Calculated properties

[G0W0 with spin-orbit coupling] indium pyrosilicate in No. 12: computed E_gap = 5.7 eV
[HSE06 hybrid DFT] Cd₂Sn₂As₃P in No. 5: computed E_gap = 0.5 eV
[r2SCAN meta-GGA] tricalcium uranate in No. 148: computed E_gap = 2.5 eV
[DD-RSH-CAM with spin-orbit coupling] sodalite-type Ca₄Al₆O₁₂Te: computed E_gap = 5.5 eV
[r²SCAN+D4] YSb₃Te₆ in No. 11: computed E_gap = 0.5 eV
[HSE06 hybrid DFT] Zn8TeSe7 in F-43m: computed E_gap = 2.1 eV
[HSE06 hybrid DFT] tripotassium orthovanadate in No. 198: computed E_gap = 5.7 eV
[HSE06 hybrid DFT] chromium(III) tantalate in No. 109: computed E_gap = 4.0 eV [experiment: CrTaO4 (alloy, P42/mnm): band gap = 2.82 eV (UV-vis diffuse reflectance)]